DFT results

orthorhombic LiNiSi in Pnma | DFT (r2SCAN) | net magnetization 0.00 Bohr magnetons per atom
orthorhombic YMoB4 in Pbam | HSE06 with spin-orbit coupling where it matters, averaged at 300 K, over all directions | ⟨m_h*⟩ (HSE06) 0.53 m0
triclinic Au2Sb2TeSe in P-1, (11-1) facet | r2SCAN+rVV10 | specific surface energy 0.48 J/m²
LuCu2O4 in I41/a | r2SCAN+U | highest magnetic moment on any atom 0.64 Bohr magnetons
cubic K2TaSbO6 in Fm-3m | G0W0@r2SCAN, with spin-orbit coupling where it matters, at 300 K | conduction-band density of states mass from G₀W₀ 0.77 m0
trigonal PbSn2PoTe2 in P3m1, (01-11) facet | r2SCAN+rVV10 | specific surface energy 0.39 J/m²
tetragonal MnSn2 (manganese distannide) in I4/mcm | DFT (r2SCAN) | calculated density 7.68 g cm⁻³ | crystal binding energy relative to isolated atoms 3.23 eV atom⁻¹ | DOS at the Fermi level 0.36 per eV per atom
tetragonal Cd2AsI in P-4m2 | r2SCAN+rVV10 with independent particles and HSE06's gap, at long wavelengths | zero-frequency birefringence at the independent-particle level 0.131 | long-wavelength refractive index (IPA) 2.64
triclinic Na2AgCu3O6 in P-1 | r2SCAN+U | incompressibility 84 GPa
tetragonal Rb2Cu2TiS4 in P4_2/mcm, (001) facet | DFT (r2SCAN) | specific surface energy 0.35 J/m²
rhombohedral KZr5N6 in R-3m | DFT (r2SCAN) (remark: the magnetic order is undecided) | net magnetization 0.04 Bohr magnetons per atom
Cs2SnO3 in Cmcm | G0W0@r2SCAN | minimum direct gap from r²SCAN-based G₀W₀ 4.95 eV | E_g,dir − E_g (G0W0 on r2SCAN) 0.00 eV
orthorhombic Cr5C4N in Amm2, (021) facet, no spin | DFT (PBEsol) | specific surface energy 3.98 J/m²
tetragonal BaOs4B4 in P4_2/n | Meep, on r2SCAN | wire-grid polarisation extinction ratio for 248 nm light 31.4 dB | wire-grid transmission for the passed polarisation at 248 nm 47 %
B4 magnesium sulphide | r2SCAN+rVV10 | calculated density 2.08 g cm⁻³ | decomposition energy ΔE_d (compound minus competing phases) 49 meV per atom | crystal binding energy relative to isolated atoms 4.10 eV atom⁻¹; vs observed: MgS (Fm-3m): density = 2.68 g/cm³ (pycnometry), cohesive energy = 4 eV per atom (from formation heats)
monoclinic Ag2CuO4 in P2_1/c | hybrid DFT (HSE06) | calculated band gap E_g 1.79 eV
Sc8O7 in Fm-3m, spin-orbit: if heavy | anisotropic Eliashberg theory in r2SCAN | r2SCAN superconducting critical temperature from the anisotropic Eliashberg equations with any spin–orbit coupling (SOC) correction applied 32.2 K
ThRu2P2 in P3221 | DFT (r2SCAN) | net magnetization 0.00 Bohr magnetons per atom
orthorhombic GdBiFe2O6 in Pmn2_1 | hybrid DFT (HSE06) | calculated minimum direct band gap 3.24 eV | calculated band gap in the presence of spin-orbit coupling 3.04 eV; vs observed: GdBiFe2O6 (alloy, Pnma): band gap = 1.8 eV (UV-vis absorption)
orthorhombic ScZr2Ti3CuTe2 in Amm2, element: Te | r2SCAN+rVV10, harmonic | lowest Γ-point optical phonon frequency (r2SCAN, negative if imaginary) 108 cm-1 | r2SCAN wavenumber of the highest optical mode at Γ excluding the non-analytical term 273 cm-1 | minimum r2SCAN phonon frequency at cell-doubling zone-boundary points (negative if imaginary) 74 cm-1 | largest-magnitude imaginary frequency in the r2SCAN phonon spectrum (shown as negative, 0 if none) 0 cm-1 | phonon cutoff frequency from r2SCAN 301 cm-1 | centre of gravity of the r²SCAN vibrational density of states 178 cm-1
tetragonal ScHf7Os8 in P4/mmm | DFT (r2SCAN) | net magnetization 0.00 Bohr magnetons per atom
tetragonal Li2BaS2 in I4/mmm, temperature: 300 | r2SCAN+rVV10 | LTC in the direction of easiest heat flow at 300 K from the phonon Boltzmann equation at the r2SCAN level 5.10 W m⁻¹ K⁻¹ | isotropic average of the lattice thermal conductivity tensor at 300 K without isotopic disorder (phonon Boltzmann equation, r2SCAN meta-GGA) 4.93 W m⁻¹ K⁻¹ | 4ph share of heat-carrying phonon scattering at T = 300 K in vdW-corrected r2SCAN 15 % | MFP below which phonons contribute 50% of κ_lat at 300 K (r²SCAN, BTE) 32.2 nm | κ_lat along the a axis at 300 K from the phonon Boltzmann equation in r2SCAN 5.10 W m⁻¹ K⁻¹ | lattice thermal conductivity along the b axis at 300 K (BTE, r2SCAN) 5.10 W m⁻¹ K⁻¹
TiOBrF in Cmcm | r2SCAN+rVV10 | calculated density 3.75 g cm⁻³ | decomposition energy ΔE_d (compound minus competing phases) 7 meV per atom | crystal binding energy relative to isolated atoms 5.37 eV atom⁻¹
orthorhombic Y3Ta3OsIr4PtSb6 in Pmm2, gap: G0W0, wavelength: 365, period: 100, width: 30, height: 150 | r2SCAN with the gap of G0W0@r2SCAN, with independent particles | real part of the film's complex refractive index at 365 nm 3.68 | imaginary refractive index k of the film at 365 nm 2.52
orthorhombic Sr6GeN2Se in Pmn2_1 | hybrid DFT (HSE06) | calculated minimum direct band gap 0.81 eV | calculated density 4.38 g cm⁻³ | decomposition energy ΔE_d (compound minus competing phases) 8 meV per atom
Y4N3Br in P3m1 | r2SCAN+rVV10 | plasma energy along the a direction 3.03 eV | ħω_p,b 3.03 eV | Drude plasma frequency for E ∥ c 1.77 eV | ħω_p (largest principal component) 3.03 eV
tetragonal K2ZnSiTe4 in I-42m | DD-r2SCANH with spin-orbit coupling | difference between the lowest direct and fundamental band gaps (E_dir − E_g) in DD-r2SCANH 0.31 eV
rhombohedral La3Re5O22 in R-3 | r2SCAN0 | ΔE_f -2.13 eV atom⁻¹
GaAl2BO6 in Pna21 | r2SCAN with the gap of HSE06, with independent particles | max. principal optical refractive index extrapolated to zero photon energy 1.75 | WDD single-effective-oscillator energy E_o 14.1 eV
tetragonal LiGa4As3Te2 in I-4m2 | r2SCAN+rVV10 | incompressibility 52 GPa
cubic Na3BiSe3 in P2_13 | hybrid DFT (HSE06) | calculated minimum direct band gap 2.62 eV
hexagonal WMoTe4 in P-6m2, carriers: holes | PBEsol, with the gap widened to HSE06's | high-frequency dielectric constant with the band gap corrected to the HSE06 value 15.4 | ε_static (E_g widened to the HSE06 value) 16.4